Simulation summary

- Hf6TeSe3 (Amm2), +1.5% biaxial strain in the (001) plane, other dimensions held: r2SCAN+rVV10 calculated energy band gap 0.00 eV
- delafossite CuGaO2 (R-3m), +1.6% uniaxial strain along [0001], other dimensions held: DFT-HSE06 calculated energy band gap 2.31 eV [measured: unstrained CuGaO2 (R-3m): band gap 2.55 eV (powder, optical absorption)]
- cassiterite (tin(IV) oxide): DFT-PBEsol calculated energy band gap 0.92 eV [measured: band gap 3.5 eV (rutile)]
- trigonal InN3Sc2 (No. 164), at a pressure of 4 GPa: DFT-HSE06 calculated energy band gap 2.10 eV